DFT results

crystal, symmetry, functional, average volume per atom [Å3/atom], lab value
MnCuGa, P63/mmc, DFT (r2SCAN), 13.8, -
RuMoV2, #225, DFT (r2SCAN), 13.8, -
Bi2AuRh, #164, DFT (r2SCAN), 23.4, -
Ta8SrO14, #55, DFT (r2SCAN), 12.3, -
olivine-type SnMg2Se4, -, hybrid DFT (HSE06), 25.3, -
double perovskite WMgBa2O6, -, r²SCAN+rVV10, 13.2, volume 13.35 Å³/atom (diffraction)
antiperovskite Li3OBr, -, DFT (r2SCAN), 12.4, volume 13.35 Å³/atom (diffraction)
Cu2ZnO4, I41/amd, DFT (r2SCAN), 10.9, -
BaGe2O5, C2/c, DFT (r2SCAN), 16.7, -
VIrBe4, P63mc, DFT (r2SCAN), 9.6, -
RhScGe, #62, DFT (r2SCAN), 16.6, -
Ca2BiH, P4/nmm, hybrid DFT (HSE06), 23.9, -